Relaxed structures from a DFT study of interstitial Ar in MoSi2 (P6222)

They can include metastable forms and reference structures, such as a clean host or a free molecule. Learned potentials proposed many of the starting structures, and made any amorphous part.

A periodic cell (ArMo24Si48), relaxed in r2SCAN with forces of up to 0.16 eV/Å left:
73
Lattice="0 -7.9397 -6.5772 0 -7.9397 6.5772 -9.1679 0 -6.5772" pbc="T T T"
Si -7.979 -8.543 -10.959
Mo -8.152 -5.928 -10.627
Mo -7.991 -9.962 -8.764
Si -5.704 -8.635 -8.712
Si -8.07 -7.337 -8.689
Mo -5.698 -5.975 -8.712
Si -7.999 -4.592 -8.659
Si -6.819 -12.188 -7.487
Si -4.562 -9.27 -6.555
Mo -2.291 -7.966 -6.567
Si -4.55 -6.668 -6.567
Si -6.867 -5.279 -6.558
Mo -4.563 -3.98 -6.551
Si -6.84 -2.708 -6.595
Mo -4.508 -11.851 -6.527
Mo -6.857 -7.949 -6.536
Si -9.161 -6.662 -6.543
Mo -9.151 -3.978 -6.524
Si -9.144 -1.335 -6.546
Si -6.982 -10.364 -6.296
Ar -6.903 -13.887 -6.014
Si -3.372 -11.251 -4.366
Mo -1.126 -9.938 -4.366
Si -3.416 -8.597 -4.367
Si -5.669 -7.297 -4.379
Mo -8.008 -5.992 -4.404
Mo -3.399 -5.971 -4.411
Si -5.718 -4.65 -4.407
Si -3.376 -3.352 -4.382
Si -7.971 -3.271 -4.421
Mo -5.694 -2.009 -4.391
Si -8.034 -11.346 -4.298
Mo -5.674 -9.88 -4.326
Si -8.041 -8.6 -4.33
Si -1.14 -7.296 -4.333
Si -1.143 -4.643 -4.327
Si -5.639 -15.35 -4.249
Si -5.646 -12.467 -4.226
Si -8.325 -4.633 -2.44
Si -5.48 -3.26 -2.376
Mo -5.625 -5.958 -2.25
Si -3.47 -15.262 -2.19
Mo -1.182 -13.925 -2.226
Si -3.421 -12.588 -2.182
Si -1.224 -11.244 -2.171
Mo -8.041 -9.958 -2.207
Mo -3.392 -9.959 -2.187
Si -5.625 -8.6 -2.208
Si -1.102 -8.616 -2.184
Si -8.01 -7.303 -2.162
Si -3.399 -7.298 -2.199
Si -3.363 -4.669 -2.164
Si -1.146 -3.331 -2.164
Mo -3.398 -1.983 -2.193
Si -5.728 -11.25 -2.144
Mo -1.197 -5.98 -2.084
Mo -6.801 -8.212 -0.12
Si -0.155 -14.616 -0.011
Si -2.301 -13.199 0.015
Mo -0.029 -11.883 -0.021
Si -2.276 -10.613 0.021
Si -4.551 -9.304 -0.015
Si -0.034 -9.239 0.011
Mo -2.26 -7.984 0.027
Si -4.469 -6.728 -0.039
Si -2.298 -5.26 0.035
Si -2.267 -2.669 0.008
Mo -1.139 -9.946 2.2
Si -3.423 -8.625 2.19
Si -1.132 -7.332 2.201
Mo -3.438 -5.994 2.195
Si -1.184 -4.63 2.187
Si -1.088 -8.613 4.406

A periodic cell (ArMo24Si48, charge +2), relaxed in r2SCAN with forces of up to 0.13 eV/Å left:
73
Lattice="0 -7.9397 -6.5772 0 -7.9397 6.5772 -9.1679 0 -6.5772" pbc="T T T"
Si -7.937 -8.499 -10.551
Mo -5.714 -5.948 -8.751
Si -7.964 -4.62 -8.772
Mo -7.989 -9.938 -8.66
Si -5.703 -8.572 -8.745
Si -8.026 -7.182 -8.628
Si -6.864 -13.195 -6.597
Si -4.626 -9.203 -6.571
Mo -2.359 -7.935 -6.579
Si -9.157 -6.581 -6.556
Mo -9.145 -4.017 -6.587
Si -6.803 -2.726 -6.6
Mo -9.156 -11.87 -6.549
Mo -4.584 -11.91 -6.533
Si -6.851 -10.612 -6.536
Si -9.161 -9.183 -6.55
Mo -6.857 -7.909 -6.535
Si -4.58 -6.63 -6.549
Si -6.868 -5.268 -6.549
Mo -4.579 -3.96 -6.536
Si -2.579 -10.622 -6.196
Ar -8.676 -0.869 -6.193
Si -1.157 -4.702 -4.481
Si -5.689 -15.2 -4.394
Mo -7.987 -13.895 -4.388
Si -5.761 -12.559 -4.367
Si -7.988 -11.241 -4.381
Mo -5.716 -9.913 -4.374
Si -8.039 -8.54 -4.369
Si -5.702 -7.261 -4.367
Si -1.126 -7.312 -4.372
Mo -3.425 -5.954 -4.385
Mo -8.015 -5.924 -4.357
Si -5.76 -4.577 -4.364
Si -3.405 -3.32 -4.372
Si -8.022 -3.248 -4.383
Mo -5.75 -1.934 -4.365
Si -3.452 -8.591 -4.337
Si -3.507 -11.306 -4.193
Mo -1.188 -9.931 -4.203
Si -1.187 -3.519 -2.445
Mo -8.023 -9.976 -2.275
Si -3.481 -15.216 -2.178
Mo -1.127 -13.85 -2.178
Si -5.73 -11.257 -2.189
Si -5.656 -8.571 -2.226
Si -3.441 -7.273 -2.184
Si -8.011 -7.228 -2.156
Mo -1.14 -5.957 -2.208
Mo -5.691 -5.913 -2.201
Si -7.978 -4.578 -2.191
Si -3.442 -4.622 -2.174
Si -5.726 -3.302 -2.168
Mo -3.406 -1.997 -2.181
Si -3.416 -12.578 -2.128
Si -1.187 -11.234 -2.137
Mo -3.457 -9.918 -2.135
Si -1.11 -8.566 -2.147
Si -0.987 -1.962 -0.874
Mo -6.699 -7.866 -0.092
Si -0.072 -14.312 0.035
Si -2.343 -13.19 -0.002
Si -2.286 -10.59 0.023
Si -4.56 -9.198 0.009
Mo -2.273 -7.898 0.01
Si -4.511 -6.593 0.008
Si -2.278 -5.255 0.008
Si -1.127 -7.173 2.107
Mo -1.152 -9.888 2.159
Si -3.442 -8.581 2.209
Mo -3.42 -5.941 2.227
Si -1.147 -4.574 2.231
Si -1.126 -8.364 4.153

A periodic cell (ArMo24Si48, charge -2), relaxed in r2SCAN with forces of up to 0.15 eV/Å left:
73
Lattice="0 -7.9397 -6.5772 0 -7.9397 6.5772 -9.1679 0 -6.5772" pbc="T T T"
Si -8.082 -8.607 -10.962
Mo -8.063 -9.915 -8.793
Si -8.053 -7.29 -8.762
Si -8.031 -4.606 -8.758
Si -5.712 -8.641 -8.736
Mo -5.745 -5.998 -8.719
Si -7.069 -13.181 -6.706
Si -6.876 -10.614 -6.598
Si -4.588 -9.239 -6.626
Mo -6.881 -7.958 -6.565
Si -4.576 -6.662 -6.567
Si -6.901 -5.284 -6.592
Si -9.161 -14.633 -6.547
Mo -2.293 -7.95 -6.548
Mo -4.584 -3.983 -6.546
Si -6.927 -2.674 -6.549
Ar -4.909 -13.48 -5.477
Mo -8.069 -13.88 -4.394
Si -3.427 -11.324 -4.389
Si -8.115 -11.166 -4.425
Mo -5.748 -9.913 -4.378
Mo -1.156 -9.928 -4.387
Si -8.04 -8.566 -4.378
Si -3.479 -8.647 -4.435
Si -5.724 -7.302 -4.389
Si -1.133 -7.295 -4.383
Mo -8.03 -5.959 -4.421
Mo -3.44 -5.951 -4.411
Si -5.771 -4.633 -4.401
Si -1.173 -4.605 -4.386
Si -8.037 -3.333 -4.387
Si -3.417 -3.304 -4.381
Mo -5.777 -2.051 -4.389
Si -5.84 -15.411 -4.256
Si -6.11 -12.331 -3.932
Si -3.303 -7.344 -2.374
Si -5.84 -3.308 -2.256
Mo -3.386 -1.932 -2.272
Si -1.179 -11.264 -2.193
Mo -8.041 -9.924 -2.181
Mo -3.445 -9.946 -2.206
Si -5.742 -8.595 -2.214
Si -1.104 -8.616 -2.181
Si -8.055 -7.278 -2.179
Mo -5.793 -5.962 -2.248
Mo -1.143 -5.948 -2.209
Si -8.068 -4.612 -2.227
Si -3.394 -4.599 -2.229
Si -1.18 -3.293 -2.191
Si -3.449 -15.297 -2.131
Mo -1.044 -13.882 -2.072
Si -3.374 -12.554 -2.141
Si -5.713 -11.117 -2.025
Si -4.568 -7.091 -0.487
Mo -4.571 -3.711 -0.274
Si -2.291 -13.198 0.011
Mo -0.036 -11.856 0.019
Si -2.275 -10.601 -0.006
Si -0.001 -9.242 0
Mo -6.897 -7.998 0.028
Mo -2.308 -7.971 -0.033
Si -0.015 -6.648 0.002
Si -2.326 -5.25 0.008
Mo -0.006 -3.974 -0.008
Si -2.307 -2.652 -0.012
Si -0.027 -1.313 -0.012
Si -4.575 -9.373 0.069
Mo -1.143 -9.906 2.171
Si -3.471 -8.516 2.208
Si -1.093 -7.291 2.239
Si -1.13 -4.649 2.207
Mo -3.133 -6.018 2.479
Si -1.128 -8.588 4.392

A periodic cell (ArMo24Si48, charge -2, atomic moments summing to 1.6 μB), relaxed in r2SCAN with forces of up to 0.10 eV/Å left:
73
Lattice="0 -7.9397 -6.5772 0 -7.9397 6.5772 -9.1679 0 -6.5772" pbc="T T T"
Si -8.095 -8.606 -10.957
Mo -8.066 -9.906 -8.789
Si -8.048 -7.285 -8.764
Si -8.022 -4.607 -8.76
Si -5.704 -8.634 -8.724
Mo -5.735 -6.013 -8.716
Si -7.087 -13.196 -6.714
Si -6.88 -10.606 -6.599
Si -9.164 -9.231 -6.576
Si -4.596 -9.237 -6.611
Mo -6.878 -7.95 -6.56
Mo -2.295 -7.963 -6.55
Si -4.572 -6.662 -6.559
Si -6.896 -5.279 -6.589
Mo -4.584 -3.974 -6.537
Si -6.92 -2.668 -6.537
Mo -8.071 -13.884 -4.404
Si -3.444 -11.302 -4.379
Si -8.11 -11.17 -4.429
Mo -5.755 -9.91 -4.384
Mo -1.161 -9.933 -4.382
Si -8.041 -8.562 -4.379
Si -3.481 -8.642 -4.428
Si -5.725 -7.292 -4.384
Si -1.132 -7.297 -4.387
Mo -8.037 -5.953 -4.425
Mo -3.42 -5.95 -4.425
Si -5.76 -4.632 -4.402
Si -1.164 -4.606 -4.39
Si -8.037 -3.329 -4.384
Si -3.403 -3.314 -4.377
Mo -5.755 -2.033 -4.371
Si -5.836 -15.407 -4.238
Si -6.104 -12.328 -3.925
Si -3.277 -7.342 -2.384
Si -5.849 -3.312 -2.258
Mo -3.378 -1.942 -2.263
Si -1.188 -11.263 -2.197
Mo -3.439 -9.95 -2.193
Mo -8.039 -9.916 -2.181
Si -5.757 -8.593 -2.218
Si -1.103 -8.616 -2.179
Si -8.051 -7.271 -2.172
Mo -5.82 -5.92 -2.249
Mo -1.131 -5.942 -2.21
Si -8.063 -4.609 -2.232
Si -3.404 -4.606 -2.232
Si -1.176 -3.299 -2.191
Si -3.449 -15.303 -2.121
Mo -1.061 -13.888 -2.089
Si -3.389 -12.559 -2.138
Si -5.712 -11.116 -2.022
Si -4.578 -7.119 -0.535
Mo -4.582 -3.718 -0.268
Si -0.004 -14.639 0.024
Si -2.288 -13.2 0.008
Mo -0.035 -11.864 0.007
Si -2.273 -10.602 -0.004
Mo -6.91 -8 0.049
Mo -2.301 -7.959 -0.024
Si -0.01 -6.651 0
Si -2.303 -5.27 -0.008
Mo -0.001 -3.97 -0.002
Si -2.303 -2.653 -0.007
Si -0.025 -1.316 -0.011
Si -4.574 -9.373 0.07
Ar -4.884 -5.538 1.064
Mo -1.132 -9.906 2.165
Si -3.458 -8.542 2.202
Si -1.107 -7.29 2.236
Si -1.142 -4.648 2.201
Mo -3.186 -6.034 2.481
Si -1.125 -8.592 4.389

A periodic cell (ArMo24Si48, charge -4), relaxed in r2SCAN with forces of up to 0.19 eV/Å left:
73
Lattice="0 -7.9397 -6.5772 0 -7.9397 6.5772 -9.1679 0 -6.5772" pbc="T T T"
Si -8.09 -8.605 -10.95
Mo -8.076 -9.902 -8.788
Si -8.046 -7.283 -8.766
Si -8.028 -4.607 -8.761
Si -5.697 -8.633 -8.729
Mo -5.718 -6.041 -8.704
Si -7.104 -13.234 -6.729
Si -6.876 -10.626 -6.602
Si -9.159 -9.232 -6.578
Si -4.594 -9.238 -6.611
Mo -2.299 -7.973 -6.551
Mo -6.872 -7.95 -6.556
Si -4.559 -6.667 -6.562
Si -6.889 -5.279 -6.59
Mo -4.58 -3.97 -6.532
Si -6.928 -2.668 -6.538
Ar -4.94 -13.464 -5.499
Mo -8.096 -13.892 -4.408
Si -3.439 -11.324 -4.388
Si -8.102 -11.178 -4.439
Mo -5.753 -9.905 -4.392
Mo -1.164 -9.941 -4.381
Si -8.04 -8.559 -4.382
Si -3.481 -8.649 -4.423
Si -5.713 -7.289 -4.381
Si -1.131 -7.304 -4.387
Mo -8.041 -5.951 -4.435
Mo -3.399 -5.954 -4.435
Si -5.748 -4.624 -4.398
Si -1.159 -4.604 -4.388
Si -8.039 -3.331 -4.385
Si -3.394 -3.314 -4.379
Mo -5.756 -2.043 -4.377
Si -5.839 -15.405 -4.245
Si -6.11 -12.322 -3.879
Si -3.262 -7.347 -2.378
Mo -5.849 -5.886 -2.261
Si -5.863 -3.311 -2.261
Mo -3.366 -1.929 -2.28
Si -1.185 -11.266 -2.189
Mo -3.428 -9.96 -2.182
Mo -8.047 -9.921 -2.189
Si -5.765 -8.588 -2.213
Si -1.106 -8.622 -2.176
Si -8.048 -7.265 -2.162
Mo -1.133 -5.937 -2.201
Si -8.061 -4.605 -2.231
Si -3.402 -4.601 -2.241
Si -1.175 -3.292 -2.192
Si -3.449 -15.309 -2.132
Mo -1.062 -13.89 -2.079
Si -3.38 -12.557 -2.135
Si -5.703 -11.096 -2.01
Si -4.582 -7.108 -0.554
Mo -4.565 -3.702 -0.29
Si -0.004 -14.656 0.026
Si -2.281 -13.198 0.009
Mo -0.038 -11.858 0.009
Si -2.265 -10.595 -0.002
Mo -2.299 -7.963 -0.007
Si -0.014 -6.652 -0.004
Si -2.333 -5.246 0.001
Mo -0.001 -3.969 -0.003
Si -2.312 -2.649 -0.018
Si -0.03 -1.32 -0.01
Si -4.57 -9.364 0.075
Mo -6.945 -8.022 0.058
Mo -1.119 -9.905 2.163
Si -3.467 -8.524 2.198
Si -1.1 -7.29 2.236
Si -1.144 -4.649 2.202
Mo -3.162 -6.025 2.482
Si -1.122 -8.595 4.385

A periodic cell (ArMo24Si48, charge -3, atomic moments summing to 0.8 μB), relaxed in r2SCAN with forces of up to 0.11 eV/Å left:
73
Lattice="0 -7.9397 -6.5772 0 -7.9397 6.5772 -9.1679 0 -6.5772" pbc="T T T"
Si -8.087 -8.606 -10.958
Mo -8.07 -9.909 -8.791
Si -8.05 -7.286 -8.766
Si -8.028 -4.607 -8.762
Si -5.706 -8.636 -8.733
Mo -5.731 -6.02 -8.712
Si -7.078 -13.192 -6.71
Si -9.164 -14.643 -6.551
Si -6.879 -10.614 -6.6
Si -9.166 -9.236 -6.578
Si -4.593 -9.239 -6.618
Mo -6.877 -7.953 -6.562
Si -4.568 -6.663 -6.563
Si -6.895 -5.282 -6.593
Mo -2.296 -7.962 -6.549
Mo -4.582 -3.976 -6.54
Si -6.926 -2.671 -6.546
Ar -4.913 -13.485 -5.486
Mo -8.083 -13.888 -4.405
Si -3.433 -11.326 -4.387
Si -8.109 -11.171 -4.431
Mo -5.755 -9.909 -4.388
Mo -1.16 -9.935 -4.385
Si -8.039 -8.563 -4.38
Si -3.482 -8.647 -4.429
Si -5.719 -7.297 -4.385
Si -1.132 -7.299 -4.386
Mo -8.035 -5.956 -4.428
Mo -3.421 -5.95 -4.423
Si -5.762 -4.63 -4.401
Si -1.167 -4.603 -4.387
Si -8.036 -3.333 -4.386
Si -3.407 -3.308 -4.379
Mo -5.768 -2.047 -4.383
Si -5.845 -15.409 -4.251
Si -6.11 -12.328 -3.916
Si -3.287 -7.344 -2.377
Mo -5.818 -5.928 -2.25
Si -5.852 -3.31 -2.259
Mo -3.38 -1.933 -2.273
Si -1.181 -11.264 -2.191
Mo -3.436 -9.954 -2.195
Mo -8.045 -9.925 -2.185
Si -5.751 -8.595 -2.213
Si -1.105 -8.618 -2.18
Si -8.053 -7.274 -2.174
Mo -1.139 -5.943 -2.206
Si -8.064 -4.611 -2.226
Si -3.399 -4.601 -2.232
Si -1.178 -3.292 -2.191
Si -3.451 -15.303 -2.129
Mo -1.05 -13.885 -2.073
Si -3.375 -12.554 -2.136
Si -5.709 -11.114 -2.022
Si -4.576 -7.102 -0.518
Mo -4.574 -3.709 -0.279
Si -2.285 -13.198 0.011
Mo -0.035 -11.853 0.015
Si -2.271 -10.596 -0.004
Mo -6.919 -8.009 0.037
Mo -2.303 -7.965 -0.022
Si -0.014 -6.649 -0.002
Si -2.325 -5.249 0.006
Mo -0.004 -3.971 -0.006
Si -2.312 -2.653 -0.013
Si -0.029 -1.317 -0.012
Si -4.572 -9.369 0.072
Mo -1.132 -9.904 2.169
Si -3.469 -8.517 2.205
Si -1.095 -7.291 2.237
Si -1.134 -4.649 2.207
Mo -3.139 -6.018 2.485
Si -1.126 -8.591 4.389

A periodic cell (ArMo24Si48, charge -1, atomic moments summing to 0.8 μB), relaxed in r2SCAN with forces of up to 0.14 eV/Å left:
73
Lattice="0 -7.9397 -6.5772 0 -7.9397 6.5772 -9.1679 0 -6.5772" pbc="T T T"
Si -7.993 -8.572 -10.95
Mo -8.111 -5.985 -10.636
Mo -8.009 -9.942 -8.787
Si -5.704 -8.642 -8.73
Si -8.069 -7.356 -8.682
Mo -5.688 -5.982 -8.697
Si -7.992 -4.627 -8.66
Si -6.768 -11.922 -7.611
Si -4.575 -9.305 -6.563
Mo -2.295 -7.982 -6.566
Si -4.547 -6.687 -6.56
Si -6.866 -5.278 -6.559
Mo -4.566 -3.979 -6.55
Si -6.844 -2.696 -6.584
Mo -6.855 -7.953 -6.525
Si -9.156 -6.669 -6.537
Mo -9.136 -3.981 -6.525
Si -9.144 -1.352 -6.539
Si -7.118 -10.348 -6.195
Ar -6.97 -13.702 -6.146
Si -3.372 -11.256 -4.375
Mo -1.135 -9.945 -4.362
Si -3.425 -8.609 -4.372
Si -5.664 -7.306 -4.367
Mo -8.016 -5.988 -4.402
Mo -3.386 -5.979 -4.408
Si -5.726 -4.662 -4.424
Si -3.353 -3.357 -4.391
Si -7.966 -3.292 -4.396
Mo -5.679 -1.994 -4.4
Si -5.69 -15.3 -4.293
Si -8.064 -11.379 -4.259
Mo -5.683 -9.881 -4.311
Si -8.046 -8.596 -4.318
Si -1.136 -7.311 -4.329
Si -1.117 -4.669 -4.348
Si -5.628 -12.488 -4.218
Si -5.326 -3.31 -2.468
Si -8.317 -4.667 -2.398
Mo -5.634 -5.963 -2.265
Si -3.475 -15.268 -2.184
Mo -1.181 -13.929 -2.203
Si -3.424 -12.587 -2.179
Si -1.227 -11.247 -2.184
Mo -8.044 -9.965 -2.197
Mo -3.4 -9.956 -2.182
Si -5.643 -8.596 -2.186
Si -1.116 -8.621 -2.185
Si -8.003 -7.312 -2.153
Si -3.411 -7.304 -2.197
Si -3.33 -4.707 -2.153
Si -1.139 -3.344 -2.166
Mo -3.361 -1.971 -2.207
Si -5.736 -11.253 -2.138
Mo -1.181 -5.997 -2.088
Mo -6.817 -8.196 -0.065
Si -0.161 -14.654 0.009
Si -2.3 -13.189 0.02
Mo -0.086 -11.858 -0.033
Si -2.276 -10.609 0.014
Si -4.555 -9.293 -0.009
Si -0.061 -9.234 0.004
Mo -2.272 -7.974 0.035
Si -4.494 -6.709 -0.027
Si -2.285 -5.268 0.041
Mo -4.432 -3.948 0.032
Si -2.264 -2.68 0.009
Mo -1.139 -9.941 2.213
Si -3.437 -8.601 2.192
Si -1.135 -7.331 2.214
Mo -3.422 -5.993 2.218
Si -1.171 -4.634 2.193
Si -1.079 -8.613 4.412

A periodic cell (ArMo24Si48, charge +1, atomic moments summing to 0.8 μB), relaxed in r2SCAN with forces of up to 0.22 eV/Å left:
73
Lattice="0 -7.9397 -6.5772 0 -7.9397 6.5772 -9.1679 0 -6.5772" pbc="T T T"
Si -8.015 -8.556 -10.951
Mo -8.193 -5.913 -10.678
Mo -8.014 -9.975 -8.757
Si -5.729 -8.66 -8.691
Si -8.093 -7.33 -8.709
Mo -5.727 -5.98 -8.742
Si -8.022 -4.597 -8.677
Si -6.851 -12.312 -7.406
Si -4.574 -9.272 -6.551
Mo -2.309 -7.969 -6.569
Si -4.574 -6.67 -6.577
Si -6.887 -5.29 -6.567
Mo -4.585 -3.995 -6.559
Si -6.864 -2.724 -6.588
Mo -4.544 -11.869 -6.529
Mo -6.88 -7.955 -6.544
Si -6.968 -10.381 -6.349
Ar -6.849 -13.985 -5.906
Si -3.381 -11.26 -4.373
Mo -1.143 -9.945 -4.372
Si -3.439 -8.606 -4.373
Si -5.695 -7.302 -4.39
Mo -8.028 -5.996 -4.405
Mo -3.428 -5.98 -4.408
Si -5.739 -4.663 -4.403
Si -3.412 -3.359 -4.381
Si -7.995 -3.283 -4.426
Mo -5.716 -2.025 -4.388
Si -8.024 -11.318 -4.32
Mo -5.704 -9.892 -4.333
Si -8.06 -8.605 -4.334
Si -1.166 -7.307 -4.341
Si -1.193 -4.636 -4.321
Si -5.584 -15.406 -4.211
Si -5.643 -12.445 -4.222
Si -8.326 -4.627 -2.438
Si -5.557 -3.279 -2.339
Si -3.484 -15.272 -2.193
Mo -1.195 -13.928 -2.222
Si -3.438 -12.596 -2.188
Si -1.237 -11.258 -2.166
Mo -8.055 -9.965 -2.201
Mo -3.411 -9.965 -2.195
Si -5.642 -8.613 -2.218
Si -1.119 -8.624 -2.187
Si -8.042 -7.297 -2.167
Si -3.417 -7.317 -2.211
Mo -5.654 -5.979 -2.247
Si -3.395 -4.667 -2.17
Si -1.169 -3.338 -2.165
Mo -3.433 -2.001 -2.188
Si -5.752 -11.252 -2.139
Mo -1.226 -5.988 -2.102
Mo -6.814 -8.196 -0.142
Si -4.459 -6.737 -0.063
Si -0.156 -14.603 0.006
Si -2.325 -13.216 0.011
Mo -0.035 -11.908 0.008
Si -2.297 -10.629 0.021
Si -4.566 -9.311 -0.016
Si -0.046 -9.249 0.013
Mo -2.274 -7.995 0.02
Si -0.013 -6.668 0.022
Si -2.31 -5.268 0.028
Mo -0.005 -3.987 0.044
Si -2.284 -2.679 0.002
Si 0 -1.332 0.021
Mo -1.162 -9.951 2.201
Si -3.415 -8.655 2.185
Si -1.147 -7.333 2.196
Mo -3.455 -6.003 2.187
Si -1.195 -4.64 2.185
Si -1.114 -8.617 4.401

A periodic cell (ArMo24Si48, charge +2), relaxed in r2SCAN with forces of up to 0.22 eV/Å left:
73
Lattice="0 -7.9397 -6.5772 0 -7.9397 6.5772 -9.1679 0 -6.5772" pbc="T T T"
Si -8.064 -8.55 -10.948
Mo -8.033 -9.877 -8.758
Si -5.723 -8.556 -8.759
Mo -5.752 -5.934 -8.778
Si -8.002 -4.584 -8.762
Si -7.987 -7.217 -8.749
Si -9.151 -14.553 -6.594
Si -6.884 -13.199 -6.57
Mo -9.14 -11.941 -6.609
Si -6.879 -10.611 -6.592
Si -4.614 -9.213 -6.584
Mo -6.861 -7.882 -6.573
Mo -2.301 -7.936 -6.571
Si -9.138 -6.574 -6.554
Si -4.629 -6.633 -6.577
Si -6.897 -5.253 -6.59
Mo -4.625 -3.966 -6.58
Si -6.907 -2.667 -6.576
Si -9.041 -9.145 -6.491
Si -3.452 -11.276 -4.45
Mo -5.81 -9.888 -4.459
Si -5.709 -15.212 -4.385
Mo -8.023 -13.877 -4.383
Si -5.755 -12.542 -4.401
Si -7.988 -11.209 -4.393
Mo -1.159 -9.9 -4.369
Si -3.513 -8.559 -4.416
Si -5.721 -7.26 -4.376
Si -1.161 -7.213 -4.449
Mo -8.01 -5.922 -4.375
Mo -3.44 -5.898 -4.393
Si -5.816 -4.633 -4.4
Si -8.032 -3.29 -4.368
Mo -5.772 -1.957 -4.356
Si -8 -8.56 -4.345
Si -0.958 -4.637 -4.221
Si -3.751 -3.324 -4.125
Mo -3.636 -9.983 -2.418
Si -1.046 -11.401 -2.336
Si -0.943 -8.394 -2.347
Si -3.48 -15.219 -2.229
Mo -1.134 -13.933 -2.239
Si -3.432 -12.521 -2.247
Si -5.811 -11.245 -2.245
Mo -8.025 -9.901 -2.163
Si -5.761 -8.571 -2.219
Si -8.039 -7.276 -2.18
Si -3.477 -7.315 -2.196
Mo -5.739 -5.943 -2.187
Mo -1.139 -5.925 -2.185
Si -7.957 -4.62 -2.182
Si -5.785 -3.305 -2.171
Si -1.174 -3.274 -2.153
Mo -3.446 -1.942 -2.158
Si -3.413 -4.655 -2.13
Ar -2.248 -9.824 -0.692
Si -2.407 -13.45 -0.226
Si -4.754 -9.22 -0.003
Mo -6.9 -7.914 0.026
Si -4.581 -6.62 -0.004
Si -2.295 -5.22 0.01
Mo -4.589 -3.956 -0.014
Mo -0.012 -3.94 0.016
Si -2.292 -2.65 0.013
Si -0.016 -1.279 0.021
Mo -2.233 -7.744 0.14
Si -2.276 -11.521 0.835
Si -3.459 -8.605 2.188
Si -1.082 -7.272 2.228
Mo -3.467 -5.925 2.194
Si -1.168 -4.637 2.158
Mo -1.081 -9.901 2.252
Si -1.112 -8.582 4.407

A periodic cell (ArMo24Si48, charge +1, atomic moments summing to 0.8 μB), relaxed in r2SCAN with forces of up to 0.23 eV/Å left:
73
Lattice="0 -7.9397 -6.5772 0 -7.9397 6.5772 -9.1679 0 -6.5772" pbc="T T T"
Si -8.022 -8.551 -11.038
Mo -7.853 -9.86 -9.028
Si -5.68 -8.592 -8.815
Si -8.03 -7.325 -8.832
Mo -5.717 -5.958 -8.78
Si -7.988 -4.612 -8.809
Si -9.044 -6.376 -6.817
Si -6.897 -13.224 -6.59
Si -6.699 -10.623 -6.574
Si -4.561 -9.217 -6.582
Mo -6.833 -7.913 -6.564
Mo -2.29 -7.949 -6.566
Si -4.572 -6.632 -6.59
Si -6.833 -5.256 -6.581
Mo -9.166 -3.957 -6.578
Mo -4.602 -4.007 -6.579
Si -6.854 -2.679 -6.593
Mo -5.663 -2 -4.466
Si -5.718 -15.229 -4.401
Mo -7.994 -13.913 -4.366
Si -5.764 -12.56 -4.388
Si -3.402 -11.279 -4.372
Si -8.023 -11.239 -4.405
Mo -5.693 -9.934 -4.359
Mo -1.155 -9.927 -4.391
Si -3.438 -8.604 -4.371
Si -5.651 -7.254 -4.398
Si -1.137 -7.26 -4.415
Mo -8.033 -5.98 -4.392
Mo -3.463 -5.967 -4.375
Si -5.75 -4.628 -4.375
Si -7.96 -3.338 -4.427
Si -3.466 -3.326 -4.361
Si -1.226 -4.623 -4.348
Si -7.713 -8.568 -4.127
Si -1.303 -11.41 -2.325
Si -1.235 -8.454 -2.33
Si -3.479 -15.245 -2.187
Mo -1.173 -13.913 -2.184
Si -3.459 -12.6 -2.178
Si -5.744 -11.279 -2.187
Mo -8.025 -9.951 -2.165
Mo -3.442 -9.953 -2.183
Si -5.683 -8.587 -2.174
Si -3.509 -7.276 -2.189
Mo -5.736 -5.949 -2.192
Mo -1.171 -5.905 -2.24
Si -8.022 -4.572 -2.183
Si -3.435 -4.616 -2.185
Si -5.719 -3.321 -2.226
Si -1.197 -3.311 -2.176
Mo -3.453 -1.99 -2.166
Si -8.065 -7.234 -2.135
Ar -0.002 -9.962 -0.627
Si -0.008 -14.615 0.022
Si -2.328 -13.261 0.02
Si -4.582 -9.22 -0.02
Mo -6.879 -7.936 -0.022
Mo -2.338 -7.878 -0.036
Si -4.584 -6.629 0
Si -2.313 -5.278 -0.022
Mo -4.566 -3.98 0.022
Si -2.287 -2.675 0.013
Si -0.009 -1.302 0.004
Mo -0.072 -12.147 0.142
Si -2.403 -10.693 0.061
Si -0.035 -8.271 0.866
Si -1.147 -4.666 2.141
Mo -1.234 -9.924 2.25
Si -3.486 -8.621 2.182
Mo -3.452 -5.949 2.192
Si -1.363 -7.245 2.364
Si -1.136 -8.614 4.423
